Benchmark for NdPd2Si2 (I4/mmm)

### Lattice constant c
| source | value | notes |
|---|---|---|
| GGA-PBEsol | 10.04 Å | calculated |
| measured | 9.891 Å | powder, diffraction |

### Lattice constant a
| source | value | notes |
|---|---|---|
| GGA-PBEsol | 4.137 Å | calculated |
| measured | 4.203 Å | powder, diffraction |